Crystal  Space group  System  Theory  Result  measured
tin dioxide  Pbca, orthorhombic  +1.5% (001) biaxial strain  rigid-ion Morse (force field)  volume 11.7 A^3/atom  unstrained SnO2 (P42/mnm): volume = 11.91 Å³/atom (diffraction)
NaCl-type thallium iodide  -  at the lattice parameters of TlAt  DFT (PBEsol)  static dielectric constant 20.5  unstrained TlI (orthorhombic, Cmcm): static permittivity = 20.7 (293 K, at 10 kHz)
germylsodium  P2₁/m, monoclinic  -  r²SCAN+D3(BJ)-ATM  formation energy from the elements -0.10 eV per atom  -
Au3Cu2Ag  C2/m  -  DFT (PBEsol)  polycrystalline shear wave velocity 1.540 km/s; elastic Debye temperature θ_D 209.7 K  -
Al₃CuNi₂  Cmmm, orthorhombic  at 20 GPa  HSE06 hybrid DFT  computed band gap 0.00 eV  -
ε-indium monoselenide  -  -1% strain applied along the [0001] axis  M06-HF  computed band gap 5.80 eV  unstrained InSe (P-6m2): band gap = 1.31 eV (4 K, near-band-edge photoluminescence peak)
Al₂AsSb  P3m1, trigonal  -0.5% (0001) biaxial strain  HSE06 hybrid DFT  computed smallest valence-to-conduction band gap at the same k-point 1.007 eV  -
gamma-Rh₂SrAs₂  -  +2.4% strain applied along the [001] axis  AM05  N(E) within ~0.2 eV of E_F 0.555 states/eV per atom; strain energy 1.774 meV per atom; uniaxial normal stress (compression negative) 1.254 GPa  -